Computed values

At the MACE-MPA-0 (machine-learned potential) level, Cu3YAl2O6 [No. 12] shows a volume of 11.9 Å³ per atom.
According to GFN1-xTB (tight binding), ordered Ga0.75Al0.25N [No. 121] (+2.4% (001) biaxial strain) has a volume of 13.1 Å³ per atom.
At the hybrid DFT (HSE06) level, La2NiSi3 [No. 25] shows a volume of 20.8 Å³ per atom.
At the PET-OMat-S (machine-learned potential) level, ZnSe [No. 160] (-1% (0001) biaxial strain) shows a volume of 23.3 Å³ per atom. Measurements on unstrained ZnSe (F-43m) find a volume of 22.55 Å³/atom (diffraction).
According to HISS, LuSbSe [No. 139] has a volume of 24.3 Å³ per atom.
According to MACE-MPA-0 (machine-learned potential), CdBe3S3Se [No. 25] (-1.5% uniaxial deformation along [100]) has a volume of 17.6 Å³ per atom.
According to DFT (LDA), SiSe2 [No. 72] (8 GPa) has a volume of 20.4 Å³ per atom. Experiment gives SiSe2 (Ibam) at ambient pressure a volume of 28.28 Å³/atom (diffraction).
At the PET-OMAD-S (machine-learned potential) level, ordered In0.5Al0.5P0.5As0.5 [No. 25] shows a volume of 24.0 Å³ per atom.